{"formula": "LiTlO", "sg": "Pmmn", "xc": "DFT-HSE06", "remark": "doubtful", "hole effective mass (harmonic mean over directions) [m₀]": 0.595}
{"formula": "Co2B", "sg": "I4/mcm", "case": "-1% uniaxial strain along [110]", "xc": "HSE12s", "remark": "doubtful: the cell isn't fully relaxed", "magnetization M [μB per atom]": 1.35, "observed": "unstrained Co2B (I4/mcm): saturation moment per atom = 0.5222 μB (single crystal, easy-axis spontaneous magnetization from Arrott-Belov plots)"}
{"formula": "Co5PdCu2", "sg": "R3m", "xc": "DFT-PBEsol", "formation energy per atom [eV/atom]": 0.07}
{"formula": "Cd2HgZnS4", "sg": "Pm", "case": "+3% (001) biaxial strain, out-of-plane dimension fixed", "xc": "HSE06@PBE", "calculated band gap E_g [eV]": 1.54}
{"formula": "BaSr2RhO5", "sg": "Immm", "xc": "DFT-r2SCAN", "formation energy per atom [eV/atom]": -2.41}
{"formula": "CrMo2C2", "sg": "R-3m", "xc": "SevenNet-l3i5 (machine-learned potential)", "stiffness matrix element C44 [GPa]": 105.3, "Poisson's ratio ν_H in the Hill approximation": 0.365, "longitudinal wave velocity of the polycrystalline aggregate [km s⁻¹]": 7.285, "transverse elastic wave velocity in the polycrystal [km s⁻¹]": 3.360, "θ_D from the mean sound velocity [K]": 504.2}
{"formula": "Ca3HfMoO7", "sg": "I4mm", "xc": "WC", "calculated band gap E_g [eV]": 0.00}
{"formula": "coesite (silicon dioxide)", "xc": "mBJ", "CBM effective mass [m₀]": 0.53, "observed": "SiO2 (amorphous): electron mass = 0.5 m_e (film, tunnelling effective mass, thermally grown thin oxide, Fowler-Nordheim tunnelling)"}
{"formula": "FeIr6Al", "sg": "P4/mmm", "case": "spins 120° spiral", "xc": "DFT-PBEsol", "remark": "doubtful", "magnetization M [μB per atom]": 0.00}
{"formula": "Cd2Al2Te4Se", "sg": "P-3m1", "xc": "MS-PBEl", "hole effective mass (harmonic mean over directions) [m₀]": 0.547}
{"formula": "FeRh2Te4", "sg": "P-1", "xc": "PET-OMat-S (machine-learned potential)", "Hill-averaged shear modulus G_H [GPa]": 30.05, "polycrystalline Young's modulus (Hill) [GPa]": 76.86, "frequency of the highest optical mode at Γ in the computed cell [cm^-1]": 190.2, "Poisson's ratio ν_H in the Hill approximation": 0.279, "longitudinal wave velocity of the polycrystalline aggregate [km s⁻¹]": 3.473, "transverse elastic wave velocity in the polycrystal [km s⁻¹]": 1.924}
{"formula": "Fe5Mn3", "sg": "I4/mmm", "xc": "MACE-MPA-0 (machine-learned potential)", "compression modulus [GPa]": 107}